First-principles data

Compound, Space group, Method, Remark, Calculated VBM–CBM gap [eV], experiment
K2BrCl5, P21/m, DD-r2SCANH with spin-orbit coupling, -, 5.06, -
Tl4Ca2O3, P-3m1, DFT-r2SCAN, -, 0.00, -
Na2Dy3O(BO3)3, P1, DFT-PBEsol, 4f levels left out, 3.55, -
Nb5Se4, I4/m, r2SCAN+rVV10, -, 0.00, "band gap 0 eV (a metal, no gap)"
cadmium bromide, Pnnm, DFT-HSE06, -, 3.11, CdBr2 (R-3m): band gap 4.5 eV
RaGe(BO3)2, R-3, DFT-HSE06, -, 5.87, -
TiSn6F16, C2/c, DFT-HSE06, -, 3.54, -
Sc3CdC, Pm-3m, DFT-r2SCAN, -, 0.00, -
Hg2As3F, C2/c, DFT-HSE06, -, 1.40, -
LiInGeTe4, I-4, r2SCAN+rVV10, -, 1.20, -
indium monosulfide, Cmc21, DFT-HSE06, -, 2.48, "InS (β, orthorhombic, Pnnm): band gap 2.07 eV (indirect)"
CsSnIBr2, Pmc21, DFT-HSE06, -, 0.93, "CsSnIBr2 (alloy, Pm-3m): band gap 1.65 eV (optical absorption onset)"
Li2Ge2S5, Cmc21, DFT-r2SCAN, -, 2.85, -
NaHg2AlBr6, P1, DFT-HSE06, -, 4.02, -
BiThO2(IO4), Pc, DFT-HSE06, -, 2.98, -
KNbS2, P63/mmc, r2SCAN+rVV10, -, 0.99, -